## W7Ru (Im-3m)
DFT (PBEsol) results
cell volume per atom: 15.5 Å^3/atom

## SiGe7 (Pmm2)
PET-MAD-S 1.6 (machine-learned potential) results
cell volume per atom: 22.5 Å^3/atom

## Pd3LaB (Pm-3m)
LAK results
cell volume per atom: 18.0 Å^3/atom
expt.: volume 15.13 Å³/atom (diffraction)

## B2 AlRu (Pm-3m), +2.4% uniaxial strain parallel to [110]
BLYP results
cell volume per atom: 14.2 Å^3/atom
expt.: unstrained AlRu (Pm-3m): volume 13.39 Å³/atom (diffraction)